Computed values

Q: What does r²SCAN+U give for tetragonal Fe1 O1 (P42/mmc, tetragonal)?
A: The largest atomic magnetic moment is 3.40 Bohr magnetons, the spontaneous magnetization is 0.00 T and the energy change from FM to the most stable non-FM ordering is -75 meV per magnetic atom.
Measurements on Fe1 O1 (Fm-3m) find an ordered moment of 4.03 μB (for Fe, for the composition Fe₀.₉₉O, at 8 K, by neutron diffraction, on a powder).

Task: estimate the r²SCAN+rVV10 result for orthorhombic Ag1 Cu1 Li3 Na1 Sb2 (Pmm2, orthorhombic).
Answer: formation energy -0.43 eV per atom

Q: What does DFT-PBEsol give for NaCaLa(O2)F4 (Cm)?
A: The shear modulus is 20 GPa and the Young modulus is 53 GPa.

Task: estimate the DFT-r2SCAN result for monoclinic Be3 Cl8 Ge4 Mg1 S8 (Cc, monoclinic).
Answer: formation energy -1.07 eV per atom

Task: estimate the Boltzmann equation in the hybrid HSE06 result for hexagonal Ga1 O3 Sc1 (P63cm, hexagonal) (temperature: 300).
Answer: mean phonon thermal conductivity at 300 K from Boltzmann transport with the HSE06 hybrid functional 11.89 W m⁻¹ K⁻¹, HSE06 Boltzmann-transport lattice thermal conductivity κl along the poorest-conducting direction at 300 K 11.77 W m⁻¹ K⁻¹, κph anisotropy ratio (max/min, 300 K, HSE06-BTE) 1.03, HSE06 mean relative line width of the phonon modes at 300 K from the Peierls-Boltzmann equation 1.91 % and ratio of coherences' conductivity κC to total lattice thermal conductivity at 300 K (Boltzmann equation, HSE06) 7.13 %

Q: What does DFT-r2SCAN give for the (3-1-24) surface plane of rhombohedral Co1 Ru3 Sb9 Te3 (R-3, rhombohedral) (no spin)?
A: The surface energy γ is 0.93 J m-2.

Q: What does r²SCAN+rVV10 give for rhombohedral Sn1 Te4 Y2 (R-3m, rhombohedral)?
A: The theoretical density is 5.62 g cm⁻³, the decomposition energy (negative if stable) is 76 meV/atom and the cohesive energy (E_coh) is 4.38 eV per atom.

Q: What does r²SCAN+rVV10 give for monoclinic P1 Sb1 Sn1 Zn1 (Cc, monoclinic)?
A: The shear modulus is 34 GPa and the Young modulus is 87 GPa.

Task: estimate the DFT-r2SCAN result for C15 UMn2.
Answer: imaginary part of the interband dielectric function averaged over 800–2500 nm 57.1, volume-normalized absorption cross-section of a small spherical particle in water, averaged over λ = 700–1350 nm 2.6 μm² per μm³ and volume-normalized absorption cross-section of a small spherical particle in water, averaged over λ = 400–700 nm 10.9 μm² per μm³

Q: What does DFT-PBEsol give for Mo3N4H (P3m1)?
A: The theoretical density is 7.62 g cm⁻³, the decomposition energy (negative if stable) is 101 meV/atom and the density of states at the Fermi energy is 0.35 per eV per atom.

Task: estimate the DFT-r2SCAN result for the (13-41) surface plane of rhombohedral Ge3 Nb12 Sn1 (R-3c, rhombohedral).
Answer: surface energy γ 2.12 J m-2

Q: What does DFT-HSE06 give for GeSiB6 (Imma)?
A: The magnetic moment per atom is 0.00 μB per atom.

Task: estimate the DFT-r2SCAN result for trigonal Cd1 Cu1 S4 Si1 Tl1 (P31, trigonal).
Answer: magnetic moment per atom 0.00 μB per atom

Q: What does HSEsol give for ZnAl3As3Se (Pmn21) (remark: without LO-TO splitting)?
A: The highest phonon wavenumber at q = 0 (without LO–TO splitting) is 386 cm⁻¹.

Q: What does DFT-r2SCAN give for the (21-34) surface plane of rhombohedral Ba1 La1 Sb1 Te1 (R3m, rhombohedral)?
A: The surface energy γ is 0.60 J m-2.

Task: estimate the r²SCANh result for orthorhombic N1 Si1 (Pbca, orthorhombic).
Answer: formation energy -0.98 eV per atom